PtTe (R-3m): theory against experiment

### Lattice constant c
| source | value | notes |
|---|---|---|
| DFT-LDA | 19.69 Å | calculated |
| DFT (PBEsol) | 19.83 Å | calculated |
| optB86b-vdW | 20.15 Å | calculated |
| DFT (PBE) | 20.51 Å | calculated |
| PBE0 | 20.12 Å | calculated |
| r2SCAN+D4 | 20.27 Å | calculated |
| B3LYP | 21.45 Å | calculated |
| DFT (r2SCAN) | 20.67 Å | calculated |
| BLYP | 22.46 Å | calculated |
| revPBE | 21.03 Å | calculated |
| OFR2 | 20.27 Å | calculated |
| LAK | 21.71 Å | calculated |
| RPBE | 21.4 Å | calculated |
| HSE06+D3 | 19.2 Å | calculated |
| lab | 19.983 Å | ZrCl type, monoclinic structure described in idealised rhombohedral symmetry, hexagonal axes |

### Superconducting temperature
| source | value | notes |
|---|---|---|
| PBEsol + spin-orbit coupling, by Allen and Dynes formula | 0.5 K | calculated |
| isotropic Eliashberg theory in r2SCAN | 0.2 K | calculated |
| r2SCAN, by Allen and Dynes formula | 0.27 K | calculated |
| PBEsol + spin-orbit coupling | 0.41 K | calculated |
| anisotropic Eliashberg theory in r2SCAN | 0.2 K | calculated |
| Eliashberg theory (on r2SCAN's linear response, with PBEsol's spin-orbit correction), by isotropic Eliashberg theory | 0.2 K | calculated |
| isotropic Eliashberg theory in PBEsol | 0.4 K | calculated |
| r2SCAN, by McMillan's formula | 0.27 K | calculated |
| PBEsol + spin-orbit coupling, by McMillan's formula | 0.5 K | calculated |
| anisotropic Eliashberg theory in PBEsol | 0.4 K | calculated |
| DFT (r2SCAN) | 0.22 K | calculated |
| lab | 0.57 K | by resistivity, susceptibility and heat capacity, on single crystals |

### Band gap
| source | value | notes |
|---|---|---|
| optB86b-vdW | 0.00 eV | calculated |
| hybrid DFT (HSE06) | 0.00 eV | calculated |
| PBE+rVV10L | 0.00 eV | calculated |
| vdW-DF-cx | 0.00 eV | calculated |
| r2SCAN+SOC | 0.00 eV | calculated |
| DFT (PBE) | 0.00 eV | calculated |
| DFT-LDA | 0.00 eV | calculated |
| PBE+SOC | 0.00 eV | calculated |
| DFT (r2SCAN) | 0.00 eV | calculated |
| DFT (PBEsol) | 0.00 eV | calculated |
| PW91 | 0.00 eV | calculated |
| SG4 | 0.00 eV | calculated |
| SCAN+rVV10 | 0.00 eV | calculated |
| WC | 0.00 eV | calculated |
| lab | 0 eV | a metal, no gap |